Ti3Nb2Al3 [Immm] / r2SCAN / shear modulus 59.5 GPa / Young's modulus 155 GPa / Poisson ratio 0.30 / density 5.09 g/cm³ / hydrostatic bulk modulus 129 GPa / universal anisotropy index 3.1
Hg3Te2Br2 [I213] / r2SCAN+rVV10 / shear modulus 6.0 GPa / Young's modulus 16.5 GPa / Poisson ratio 0.38 / density 7.70 g/cm³ / hydrostatic bulk modulus 22.6 GPa / universal anisotropy index 2.2 [lab value: density 7.59 g/cm³ (cubic, calculated from X-ray cell)]
Mo$_{5}$Ti [Cmmm, No. 65] / r2SCAN / shear modulus 99.9 GPa / Young's modulus 264 GPa / Poisson ratio 0.32 / density 9.36 g/cm³ / hydrostatic bulk modulus 243 GPa / universal anisotropy index 0.39
double perovskite TiCa$_{2}$SiO$_{6}$ / r2SCAN / shear modulus 139 GPa / Young's modulus 343 GPa / Poisson ratio 0.24 / density 4.11 g/cm³ / hydrostatic bulk modulus 218 GPa / universal anisotropy index 0.05 [lab value: shear modulus 109 GPa (ultrasonic interferometry), bulk modulus 188 GPa (ultrasonic interferometry)]